Calculations on Mg3Sn4GeO8 in Pm (at 3 GPa) with r2SCAN+rVV10 yield a computed smallest direct gap of 0.810 eV. Calculations on ordered PbSe0.8Te0.2 in P-6m2 with GW (G0W0@r2SCAN) yield a computed smallest direct gap of 1.215 eV. With B3PW91, we obtain for HgB2C8N8 in P-3m1 (at 1.5 GPa) a computed smallest direct gap of 6.610 eV. With DFT-HSE06, we obtain for K2PdHg2Cl8 in C2/m a computed smallest direct gap of 3.403 eV and a hole mass (harmonic mean over directions) of 2.009 m_e. With GW (G0W0@r2SCAN), we obtain for the magnesium cadmium zinc sulfide MgCd6ZnS8 in P-42m (at 4 GPa) a computed smallest direct gap of 2.817 eV. Calculations on COTe in R3m (at 2 GPa) with HSE06+D3 yield a computed smallest direct gap of 3.620 eV and a hole mass (harmonic mean over directions) of 1.133 m_e. With DFT (LDA), we obtain for ordered Hf0.75Zr0.25S2 in R-3m a computed smallest direct gap of 0.796 eV. With DFT-HSE06, we obtain for the bismuth tantalum oxide BiTaO4 in Cmc21 a computed smallest direct gap of 4.286 eV. In experiments on BiTaO4 (P-1), the band gap is 3.06 eV (powder, UV-vis diffuse reflectance).